Calculated properties

SevenNet-l3i5 (machine-learned potential) run on GeSi3 (P3m1), at 0.5 GPa finished: lowest optical phonon frequency at Γ (imaginary shown as negative) = 107.6 cm⁻¹
CHGNet 0.3.0 (machine-learned potential) run on fct FePt, at 10 GPa finished: average volume per atom = 12.7 Å^3/atom [expt.: FePt (P4/mmm) at ambient pressure: volume 13.70 Å³/atom (diffraction)]
r²SCAN run on Nb5N6 (P6_3/mcm) (remark: doubtful) finished: electronic density of states near the Fermi level (within about 0.4 eV) = 0.281 states/eV per atom
PET-OMat-S (machine-learned potential) run on Ga5AlN6 (R3) finished: C44 = 100.8 GPa, polycrystalline Poisson's ratio ν (Hill average) = 0.226, empirically predicted hardness HV = 17.34 GPa, longitudinal wave velocity of the polycrystalline aggregate = 7.682 km/s, vt (polycrystal) = 4.569 km/s, ΘD (elastic) = 666.1 K
r²SCAN run on pyrochlore AgTaO3 (Fd-3m) finished: average volume per atom = 14.1 Å^3/atom [expt.: AgTaO3 (R3c): volume 12.10 Å³/atom (diffraction)]
HSE06@PBE run on In2GaAlSe6 (Cm) finished: calculated band-gap energy = 1.75 eV
MACE-MPA-0 (machine-learned potential) run on YCl3 (P63/m), at 2 GPa finished: average volume per atom = 23.5 Å^3/atom [expt.: YCl3 (C2/m) at ambient pressure: volume 31.05 Å³/atom (diffraction)]
rev-vdW-DF2 run on WMoTe4 (P-6m2), +3% biaxial strain in the (0001) plane, other dimensions held finished: hole effective mass mh* harmonically averaged over directions = 1.174 m0, strain energy per atom = 21.04 meV/atom, average in-plane stress (σxx + σyy)/2 (tensile > 0) = 4.217 GPa
PBEsol run on Sn3Ge3N8 (Pm) finished: lattice parameter a = 8.269 Å, cell parameter along the b axis = 3.241 Å, unit cell dimension c = 8.449 Å, crystal density = 5.729 g cm⁻³, mean nearest-neighbour distance = 1.895 Å, conventional unit-cell parameter β = 118.6 °
Stillinger-Weber (force field) run on HgZnTe2 (P-4m2), -4.5% uniaxial strain along [001] finished: strain energy per atom = 7.409 meV/atom, longitudinal stress in uniaxial tension (+) or compression (−) = -1.655 GPa
PBEsol run on Nb3N2O3 (Cmc2_1) finished: electronic density of states near the Fermi level (within about 0.4 eV) = 0.271 states/eV per atom
PET-OMAD-S (machine-learned potential) run on GaS, sheet finished: average in-plane Young's modulus of the sheet = 79.32 N/m
PBEsol run on In2AlAs3 (I-4m2) finished: ΔEf = -0.26 eV/atom
PBEsol run on Cu3N (Pm-3m), -3.6% uniaxial strain along [001] (remark: without LO-TO splitting) finished: ω_max(Γ) = 833 cm⁻¹ [expt.: Cu3N (cubic anti-ReO3, Pm-3m): highest zone-centre phonon 629.1 cm⁻¹ (film, FTIR reflectivity and transmissivity)]
LDA run on Al2PAs (P3m1), +1% uniaxial strain along [11-20] finished: strain energy per atom = 0.773 meV/atom, longitudinal stress in uniaxial tension (+) or compression (−) = 1.163 GPa
MACE-MPA-0 (machine-learned potential) run on Ru2Co3Ni3 (P4mm) finished: Hill-averaged shear modulus GH = 107.5 GPa, Young's modulus E in the Hill approximation = 276.9 GPa, C11 = 318.7 GPa, C12 = 161.9 GPa, C13 = 168.7 GPa, C33 = 329.2 GPa
HSE06@PBE run on MgZn2Se3 (P3m1) finished: calculated smallest direct gap = 2.550 eV
PBEsol run on bcc Fe, started as Fmmm finished: crystal density = 8.572 g cm⁻³, mean nearest-neighbour distance = 2.413 Å, lattice parameter a = 2.786 Å, shortest distance between iron and a neighbouring atom = 2.413 Å [expt.: density 7.86 g/cm³ (α (bcc)), a = 2.87 Å (298 K)]
MACE-MPA-0 (machine-learned potential) run on Mg4S3Te (P3m1) finished: Hill-averaged shear modulus GH = 15.36 GPa, Young's modulus E in the Hill approximation = 41.58 GPa, C11 = 67.08 GPa, C12 = 36.84 GPa, C13 = 35.15 GPa, C33 = 77.46 GPa
PBE run on HfZrFe2Si2 (P-62m) finished: magnetic moment per atom = 0.23 Bohr magnetons per atom
PBEsol run on TiSi2O6 (C222), at 6 GPa finished: maximum first-shell bond length around silicon = 1.612 Å, (V − V0)/V0 = -5.168 %
r²SCAN run on Sr3CaSe4 (Cmmm) (remark: doubtful) finished: me* = 0.40 m0
PBEsol run on CuCoPtNi (Pmmm) finished: magnetic moment per atom = 0.66 Bohr magnetons per atom
r²SCAN run on TlBi (R-3m) (remark: doubtful: it includes the strain energy of another functional's geometry) finished: ΔEf = 0.10 eV/atom